DFT results

* AgBa2ReO6 (Fm-3m, no. 225): vdW-DF-cx (remark: doubtful) hole mass (harmonic mean over directions) 0.647 m_e
* CdSiF6 (R-3, no. 148): DFT-r2SCAN calculated smallest direct gap 6.216 eV
* PbSnSSe (R3m, no. 160), biaxially strained by +0.8% in the (0001) plane: DFT-HSE06 calculated smallest direct gap 0.262 eV, energy relative to the unstrained cell 0.640 meV/atom, mean in-plane stress, positive in tension 0.542 GPa
* Ti6Ga2P (P-62m): MS2 density of states within about 0.2 eV of the Fermi level 0.779 states/eV per atom
* cubic BAs (F-43m): PBEsol0 volume 13.4 Å³/atom; vs experimental value: volume 13.63 Å³/atom (diffraction)
* Mg5ZnO6 (P-3m1, no. 164), pressurized to 20 GPa: HSE06+BSE binding energy of the lowest direct exciton 0.720 eV, refractive index at 589 nm with excitons 1.810
* tantalum arsenide (TaAs) (I41md, no. 109), +1% uniaxial deformation along [001]: SevenNet-0+D3(BJ) (machine-learned potential) lowest optical phonon at the zone centre (negative if imaginary) 84.07 cm⁻¹
* Na2YBiTe4 (P2/m, no. 10), biaxially strained by -1% in the (100) plane: DSH calculated smallest direct gap 2.308 eV
* MgS (F-43m): DD-PBE0 calculated band gap 5.34 eV
* Ba5PbSr2Ta4O18 (P-6, no. 174): r2SCAN+rVV10 mean electron effective mass 2.16 m_e
* Ca3GeO (Imma, no. 74): SCAN (remark: doubtful: it includes the strain energy of another functional's geometry) formation energy -1.74 eV/atom
* Fe2Mn2Al (R-3m, no. 166): DFT-r2SCAN volume 13.1 Å³/atom
* FeCo2NiN (P4/mmm, no. 123), cell parameters taken from FeCo2PdN: DFT-PBEsol lowest optical phonon at the zone centre (negative if imaginary) 97.64 cm⁻¹
* Ca3SSe2 (P-3m1), at 1 GPa: MS2 calculated smallest direct gap 3.362 eV
* ordered In0.25Ga0.5Al0.25As (Amm2, no. 38), uniaxial ε_[100] = -3%, ε⊥ = 0: DFT-r2SCAN (remark: without LO-TO splitting) highest zone-center phonon frequency 367 cm-1
* B2NP (P-4m2, no. 115): DFT-HSE06 calculated band gap 2.15 eV
* Cs2PbZn2Se4 (C2/m): DFT-r2SCAN volume 31.0 Å³/atom
* silver tetrachlorogallate (AgGaCl4) (I-4, no. 82): DFT-HSE06 calculated band gap 4.96 eV
* CN (Pnnm), -1% uniaxial strain along [010]: optB88-vdW lowest optical phonon at the zone centre (negative if imaginary) 287.1 cm⁻¹
* InGeCrF6 (P3), on the lattice of InSnCrF6: PBEsol+DMFT largest lasting moment of a d shell in the paramagnet 2.966 μB, largest instantaneous moment of a d shell 3.047 μB
* Sn7C (Pm, no. 6): DFT-PBEsol volume 29.1 Å³/atom
* In2TiF6 (C2/m, no. 12), strained +3% in shear between [001] and [010]: TPSSh calculated band gap 1.97 eV
* GaB2N2P (P3m1, no. 156): r2SCAN+rVV10 density of states within about 0.4 eV of the Fermi level 0.092 states/eV per atom
* K2MgSnTe4 (I-42m): DFT-HSE06 calculated smallest direct gap 1.881 eV